Calculated properties

Calculations on CuAu-I-type Ga2AsSb (+3% biaxial strain in the (001) plane) with PET-OMat-S (machine-learned potential) yield an average volume per atom of 27.7 Å3/atom.

Calculations on In2GaP2Sb [I4mm] with PET-OMat-S (machine-learned potential) yield a formation energy per atom of 0.13 eV per atom.

With DFT (PBEsol), we obtain for HfSiO4 [P-6m2] (-3% biaxial strain in the (0001) plane) a calculated direct band gap of 4.694 eV.

Calculations on CsRbCl8 [Pc] with AM05 (remark: doubtful) yield a mh* (harmonic average over directions) of 4.667 m₀.

With DFT (PBEsol), we obtain for InGaAl2O6 [Cm] a formation energy per atom of -2.41 eV per atom.

With LAK, we obtain for high-pressure clinoenstatite (MgSiO3) [C2/c] (remark: doubtful: it includes the strain energy of another functional's geometry) a formation energy per atom of -3.11 eV per atom. In experiments on MgSiO3 (I), the formation enthalpy is -1548.9 kJ/mol (298.15 K, HF solution calorimetry).

Calculations on ZrCuPb [P63/mmc] with DFT (PBE) (remark: doubtful) yield a D(E) averaged from about 0.2 eV below to about 0.2 eV above EF of 0.350 states/eV per atom.

Calculations on KScBr4 [Cmmm] with DFT (PBE) yield a calculated energy band gap of 2.40 eV.

Calculations on Zn4S3Se [R-3m] (at 1.5 GPa) with PET-OMAD-S (machine-learned potential) yield an average volume per atom of 16.1 Å3/atom.

Calculations on Mo2SiN [P4/mmm] with DFT (PBE) yield a volumetric mass density of 7.441 g/cm^3, an average nearest-neighbour interatomic distance of 2.349 Å, a unit cell dimension a of 3.322 Å, a cell parameter along the c axis of 4.730 Å and a mean Mo-site bond distance (CN = 6) of 2.355 Å.

With DFT (r2SCAN), we obtain for In2GaP3 [P3m1] a bulk modulus K of 73 GPa.

Calculations on KSbO3 [Fd-3m] with PW91 (remark: doubtful: it includes the strain energy of another functional's geometry) yield a ΔE (vs. R-3 phase) of 40.31 meV atom⁻¹.

With DFT (PBE), we obtain for YHf2Zr [P-6m2] (at 1.5 GPa) a D(E) averaged from about 0.2 eV below to about 0.2 eV above EF of 0.896 states/eV per atom and an avg. Fermi velocity vF of 2.714 10⁵ m/s.

Calculations on Si4GeC2Sn [Pm] (+4.5% biaxial strain in the (100) plane) with SevenNet-0 (machine-learned potential) yield a strain energy Es of 26.76 meV atom⁻¹ and an average in-plane normal stress (+ tensile, − compressive) of 5.541 GPa.

With WC, we obtain for SiSn [P3m1] a formation energy per atom of 0.12 eV per atom.

With PET-OMat-S (machine-learned potential), we obtain for ZnGeN2 [R3m] a second-order elastic constant C44 of 68.91 GPa.

Calculations on Si2GeSn [Cm] (+1.8% shear strain between [010] and [100]) with DFT (PBEsol) yield a D(E) averaged from about 0.4 eV below to about 0.4 eV above EF of 0.123 states/eV per atom, a strain energy Es of 0.784 meV atom⁻¹ and a σ_shear of 0.592 GPa.

With DFT (PBEsol), we obtain for FeCoB2 [I-4m2] a formation energy per atom of -0.45 eV per atom.

With PBE0, we obtain for ZnO [F-43m] a calculated direct band gap of 2.997 eV. As measured, it has a band gap of 3.27 eV (zinc blende).

With PBE+D3(BJ), we obtain for BiF5 [I4/m] (remark: without LO-TO splitting) a highest Γ-point phonon frequency of 559 cm-1. In experiments on BiF5 (I4/m), the highest zone-centre phonon is 618 cm⁻¹ (powder, 293 K, infrared spectroscopy).

Calculations on Co2Ni2SiGe3 [Pm] with DFT (PBEsol) yield a shortest Ni–neighbor distance in the first coordination shell of 2.282 Å and a largest Ni–ligand distance in the first coordination shell of 2.804 Å.

With SevenNet-0 (machine-learned potential), we obtain for Sr2SnNbO6 [P4/mmm] an average volume per atom of 14.0 Å3/atom.

Calculations on RbOs2O6 beta-pyrochlore with DFT (PBE) yield an average volume per atom of 14.7 Å3/atom. In the lab, RbOs2O6 (Fd-3m) shows a volume of 14.34 Å³/atom (2 K, diffraction).

Calculations on Ni2GaBi [Pmc21] (+2.4% uniaxial strain along [001], other dimensions held) with DFT (LDA) yield a D(E) averaged from about 0.2 eV below to about 0.2 eV above EF of 0.372 states/eV per atom, a strain energy Es of 3.870 meV atom⁻¹ and a σ (uniaxial, tension positive) of 3.168 GPa.

Calculations on a freestanding sheet of ZrSn2S6 (on the lattice of TiSn2S6) with DFT (PBEsol) yield a conduction band minimum below the vacuum level of 5.57 eV.

Calculations on Ti2SiGeN4O2 [P1] (+1% biaxial strain in the (001) plane, other dimensions held) with DFT (PBE) yield a mh* (harmonic average over directions) of 1.747 m₀.

With SevenNet-l3i5 (machine-learned potential), we obtain for PtCu4 [Immm] an average volume per atom of 12.6 Å3/atom.

Calculations on La2Co3Cu3 [Pmmm] (+1.2% biaxial strain in the (001) plane) with DFT (LDA) (remark: doubtful) yield a D(E) averaged from about 0.2 eV below to about 0.2 eV above EF of 0.654 states/eV per atom and an average in-plane normal stress (+ tensile, − compressive) of 1.645 GPa.

Calculations on MgHgSeTe [P3m1] with MACE-MPA-0 (machine-learned potential) yield an average volume per atom of 32.7 Å3/atom.

Calculations on Sn3Ge3N8 [R3] (-2.4% biaxial strain in the (0001) plane) with GLLB-SC yield a calculated energy band gap of 2.07 eV.

Calculations on MnNiSSe [Pmc21] (-1% uniaxial strain along [100]) with DFT (PBEsol) yield a unit cell dimension a of 3.687 Å, a b of 5.625 Å, a cell parameter along the c axis of 6.545 Å, a volumetric mass density of 5.497 g/cm^3, an average nearest-neighbour interatomic distance of 2.207 Å and a shortest Se–neighbor distance in the first coordination shell of 2.347 Å.

With CHGNet 0.3.0 (machine-learned potential), we obtain for chalcopyrite ZnGeP2 a second-order elastic constant C44 of 9.08 GPa, a Poisson's ratio (Voigt–Reuss–Hill average) of 0.426, a longitudinal wave velocity of the polycrystalline aggregate of 4.161 km s⁻¹, a transverse sound velocity vt of the polycrystalline aggregate of 1.495 km s⁻¹ and a θD from the mean sound velocity of 184.3 K. Measurements on ZnGeP2 (I-42d) find a Debye temperature of 428 K (low-temperature limit, T to 0 K).